Simulation summary

AgCoB (space group P4/nmm, No. 129) was studied in MS-PBEl, where its calculated band gap equals 0.00 eV. Within r²SCAN, Mg2BeHgZn2Te4S2 (space group P1) is found to have a harmonic average of the effective mass of holes over crystal directions of 0.350 m_e, a max. Γ phonon freq. (computed cell) of 500.7 cm^-1 and a Mg₂BeHgZn₂Te₆–Mg₂BeHgZn₂S₆ mixing energy (C2 endmembers as reference) of 13.67 meV/atom. CaAu2AgZn2 (space group P-3m1) was studied in GGA-PBEsol, where its E_f equals -0.41 eV per atom. In3Au6BiSb2 (space group P1) was studied in r²SCAN (remark: doubtful: the reference from which the result counts may be unsound), where its InAu₂Sb–InAu₂Bi mixing energy (Pm endmembers as reference) equals -0.411 meV/atom. Within r²SCAN, SrSi (space group R-3m) is found to have a bulk resistivity at room temperature of 16.4 micro-ohm cm. Within r²SCAN, SnAs₃ (space group Pmm2, No. 25) is found to have a frequency of the lowest Γ-point optical mode (negative values denote imaginary frequencies) of -147.4 cm^-1. Within r²SCAN, AuCa (space group Cmcm, No. 63) is found to have an atomic volume of 28.1 Å³ per atom. Within GGA-PBEsol, ordered Mg₀.₄Cd₀.₆Se (space group R3̄m, No. 166) is found to have a calculated direct band gap of 0.617 eV. GdScO₂ (space group R3̄m, No. 166) was studied in SevenNet-l3i5 (machine-learned potential), where its E_f equals -2.90 eV per atom. Na4AuIBrCl (space group P2/m) was studied in GGA-PBEsol, where its E_f equals -1.20 eV per atom. FeC2N2S2 (space group C2/m) (-0.75% uniaxial strain along [100]) was studied in HSE (remark: not the ground state), where its maximum atom-resolved spin moment equals 3.465 μ_B. Experimentally, unstrained FeC2N2S2 (C2/m) has an ordered moment of 4.95 μB (for Fe, 10 K, neutron powder diffraction). Nb5Ni (space group P4/mmm) was studied in HSEsol, where its frequency of the lowest Γ-point optical mode (negative values denote imaginary frequencies) equals 54.10 cm^-1. NbGeAs (space group P4/nmm) was studied in r²SCAN, where its ab-plane electron-phonon resistivity at room temperature equals 59.35 micro-ohm cm, its c-axis ρ_e-ph at room temperature equals 83.21 micro-ohm cm, its electron-phonon interaction constant lambda equals 0.420 and its average distance an electron travels between collisions at room temperature equals 5.569 nm. La₃SnO (space group Imm2, No. 44) was studied in MACE-MPA-0 (machine-learned potential) (remark: without LO-TO splitting), where its highest-frequency Γ mode without LO–TO splitting equals 286 cm^-1. Ni₃Sn₄ (space group C2/m, No. 12) (at 10 GPa) was studied in GGA-PBEsol (remark: without LO-TO splitting), where its highest-frequency Γ mode without LO–TO splitting equals 283 cm^-1. Li₃SbS₄ (space group P4̄3m, No. 215) (+1% biaxial strain in the (001) plane) was studied in GGA-PBEsol, where its calculated direct band gap equals 1.208 eV. Cs₂AgBiBr₆ (space group Fm3̄m, No. 225) (at 2 GPa) was studied in TASK, where its electron effective mass equals 0.30 m_e. Within HSE, HgZn₃Se₃Te (space group P3m1, No. 156) (remark: doubtful: the gap is so narrow that the bands may be inverted) is found to have a harmonic average of the effective mass of holes over crystal directions of 0.191 m_e. KSnS3 (space group P-1) (-3% biaxial strain in the (001) plane) was studied in GGA-PBEsol, where its atomic volume equals 26.4 Å³ per atom. Within HISS, ordered Mg₀.₅Zn₁.₅Ni (space group P6/mmm, No. 191) is found to have a frequency of the lowest Γ-point optical mode (negative values denote imaginary frequencies) of 45.97 cm^-1. ScSb₂SeS₃Br (space group Cm, No. 8) was studied in GGA-PBEsol, where its atomic volume equals 23.6 Å³ per atom. Mg2C (space group Fm-3m) was studied in PBEsol+SOC (remark: without LO-TO splitting), where its highest-frequency Γ mode without LO–TO splitting equals 406 cm^-1. Within SOGGA11, Zr4V4Al3Ga (space group Amm2) is found to have an atomic volume of 18.3 Å³ per atom. InAl₃PAs₃ (space group Pmm2, No. 25) (-1% uniaxial strain along [010]) was studied in GGA-PBEsol, where its E(ε) − E(0) equals 0.741 meV/atom and its tension-positive uniaxial stress equals -1.018 GPa. Zr₄TiNb₃Ge₄ (space group I4̄2m, No. 121) was studied in r2SCAN+SOC, where its E_f equals -0.78 eV per atom. Ba₂ZnCd₃O₆ (space group C2, No. 5) was studied in MACE-MPA-0 (machine-learned potential), where its E_f equals -1.71 eV per atom. Within optB88-vdW, ordered Hf₀.₅Ti₀.₅Te₂ (space group P2/m, No. 10) (at 1.5 GPa) is found to have an atomic volume of 28.8 Å³ per atom. Within HSE, BaPtCuGe₂ (space group I4̄m2, No. 119) is found to have an atomic volume of 21.2 Å³ per atom. Within GGA-PBEsol, AuSi₂P₃ (space group Imm2, No. 44) (remark: without LO-TO splitting) is found to have a highest-frequency Γ mode without LO–TO splitting of 516 cm^-1. Within GGA-PBEsol, BaSrCa2Pt (space group P4/mmm) is found to have a frequency of the lowest Γ-point optical mode (negative values denote imaginary frequencies) of 31.05 cm^-1, an ab-plane electron-phonon resistivity at room temperature of 30.24 micro-ohm cm, a c-axis ρ_e-ph at room temperature of 40.02 micro-ohm cm, an electron-phonon interaction constant lambda of 0.200 and an average distance an electron travels between collisions at room temperature of 9.047 nm. NbNi₂Al (space group P4/mmm, No. 123) (on the lattice of NbPd2Al) was studied in AM05, where its DOS within ~0.2 eV of E_F equals 0.859 states/eV per atom and its average v_F equals 3.593 10⁵ m/s. Within HSE06+D3(BJ), 2H-WSe2 (space group P63/mmc) (at 0.5 GPa) is found to have a calculated band gap of 1.44 eV. Measurements on WSe2 (2H, P63/mmc) at ambient pressure find a band gap of 1.2 eV (bulk, indirect).